Computed values

[HSE06] N1 O1 Sr1 Y1 in P4/mmm: enthalpy of formation = -2.18 eV per atom
[HSE06] Ca2 O3 S3 Sc1 W1 in P1: enthalpy of formation = -2.11 eV per atom
[GGA-PBEsol] Ge1 Re1 Sr1 in P4/nmm (remark: doubtful): c-axis lattice parameter = 9.466 angstrom
[WC] Ga1 Ge1 V4 in P4/mmm, (001)-plane biaxial strain: -2%: density of states within about 0.2 eV of the Fermi energy = 0.748 states/eV per atom
[HSE06] Cs4 P2 Zn1 in R-3m, (0001)-plane biaxial strain: -1.6%: calculated minimum vertical band gap = 1.911 eV
[MACE-MPA-0 (machine-learned potential)] Rh1 Sn1 Sr1 in P4/nmm, uniaxial strain ∥ [110]: +1% (remark: without LO-TO splitting): highest-frequency Γ mode without LO–TO splitting = 163 cm-1
[HISS] Al3 Zn1 Zr2 in R-3m (remark: without LO-TO splitting): highest-frequency Γ mode without LO–TO splitting = 473 cm-1
[SevenNet-0+D3(BJ) (machine-learned potential)] Ag1 Au1 Br3 Cl1 in Cc: enthalpy of formation = -0.44 eV per atom
[GGA-PBEsol] tungsten dioxide in P21/c: calculated energy band gap = 0.00 eV
[SevenNet-l3i5 (machine-learned potential)] palmierite-type Ba3Nb2O8, (0001)-plane biaxial strain: -2.4%: mean atomic volume = 17.6 A^3/atom; vs measured: unstrained Ba3Nb2O8 (R-3m): volume 17.29 Å³/atom (diffraction)
[HSE06] Al3 B1 N2 P2 in P3m1 (remark: without LO-TO splitting): highest-frequency Γ mode without LO–TO splitting = 905 cm-1
[LDA] La3 O1 Sn1 in Pm-3m, (001)-plane biaxial strain: +1.6%: lowest Γ-point phonon frequency excluding acoustic modes (imaginary reported as negative) = 89.10 cm-1
[r2SCAN+D3(BJ)-ATM] TiSi3C4 in Pmm2: lowest Γ-point phonon frequency excluding acoustic modes (imaginary reported as negative) = 203.5 cm-1, ε_∞ (isotropic average) = 9.154, isotropically averaged refractive index n(λ → ∞) = 3.026
[HSE06+D3(BJ)] In1 Sb1 Se2 Te1 in Cm: calculated energy band gap = 0.22 eV
[Hartree-Fock] Al1 Ga1 S4 Sr1 in P4/nbm: lowest Γ-point phonon frequency excluding acoustic modes (imaginary reported as negative) = 51.98 cm-1
[r2SCAN-L] C2 Ga1 Ge1 V4 in P-6m2: density of states within about 0.2 eV of the Fermi energy = 0.558 states/eV per atom
[r²SCAN] ordered Si0.125Ge0.875 in R3: mass density = 5.373 g/cc, mean nearest-neighbour distance = 2.412 angstrom, unit-cell parameter a = 9.779 angstrom, c-axis lattice parameter = 6.006 angstrom, average Si-site bond length (4 nearest neighbors) = 2.436 angstrom
[PET-OMAD-S (machine-learned potential)] Ag2Te in P63/mmc: mean atomic volume = 24.3 A^3/atom; vs measured: Ag2Te (P21/c): volume 22.61 Å³/atom (diffraction)
[GGA-PBEsol] Al1 Ga2 In1 S6 in Cm: bulk modulus = 70 GPa
[GGA-PBEsol] Sc2InAlN4 in Pm, +1.5% biaxial strain in the (010) plane, other dimensions held: calculated energy band gap = 1.74 eV
[PBEsol+DMFT] YLuPdZnO6 in R3: max. long-lived d moment (PM state) = 0.000 Bohr magnetons, largest instantaneous d-electron local moment = 1.103 Bohr magnetons
[LDA] molybdenum trioxide-II in P21/m, (001)-plane biaxial strain: +1.5%: calculated minimum vertical band gap = 2.949 eV; vs measured: MoO3 (orthorhombic alpha-MoO3, Pnma): smallest direct gap 3.2 eV (nanostructure, diffuse reflectance spectroscopy)
[r2SCAN+SOC] Al2 Rh1 V5 in P-4m2: enthalpy of formation = -0.39 eV per atom
[TASK] Ag3 O4 U1 in I4/mmm: total magnetic moment per atom = 0.12 μ_B/atom